Computed values

| compound | space group | case | theory | remark | result | measured |
|---|---|---|---|---|---|---|
| Cu6TaVSe8 | P-4m2 | -1% biaxial strain in the (001) plane | MACE-MPA-0 (machine-learned potential) | - | energy difference ΔE with respect to the unstrained lattice 1.109 meV per atom; avg. in-plane stress (+ = tension) -0.781 GPa | - |
| Al2ZnO4 | R3m | - | PBE | - | volume per atom 10.1 A^3/atom | Al2ZnO4 (Fd-3m): volume 9.46 Å³/atom (diffraction) |
| La2ScAlO6 | P4/mmm | at 6 GPa | HSEsol | - | calculated minimum direct energy gap 4.290 eV | - |
| Ga2AlP2Sb | P3m1 | - | TPSS | - | volume per atom 23.3 A^3/atom | - |
| Cs2PbSnI6 | P4/m | - | PET-OMat-S+D3(BJ) (machine-learned potential) | - | formation enthalpy -1.27 eV/atom | - |
| InGaN2 | Cm | +1% uniaxial strain along [001] | PBEsol | - | energy difference ΔE with respect to the unstrained lattice 0.719 meV per atom; uniaxial tensile stress (negative in compression) 1.821 GPa | - |
| CdZnAsI | P3m1 | - | PBEsol+D3(BJ) | - | minimum optical phonon frequency ω_min at the Γ point (imaginary modes negative) 37.06 cm-1 | - |
| GaAl3P3As | R3m | +1% uniaxial strain along [0001] | PBEsol | - | calculated minimum direct energy gap 1.673 eV | - |
| h-boron nitride | - | +2% uniaxial strain along [11-20], other dimensions held | GFN1-xTB (tight binding) | - | me* 0.72 m₀ | - |
| rock-salt strontium selenide | - | - | PBE | without LO-TO splitting | highest Γ-point phonon frequency 127 cm-1 | zone-centre TO phonon 141 cm⁻¹ |
| SnSi2CGe2 | Imm2 | +2.4% uniaxial strain along [010] | PBE | - | volume per atom 20.1 A^3/atom | - |
| HfZrTi2O8 | C222 | +4.5% biaxial strain in the (001) plane, other dimensions held | PBE | - | energy difference ΔE with respect to the unstrained lattice 55.27 meV per atom; avg. in-plane stress (+ = tension) 14.22 GPa | - |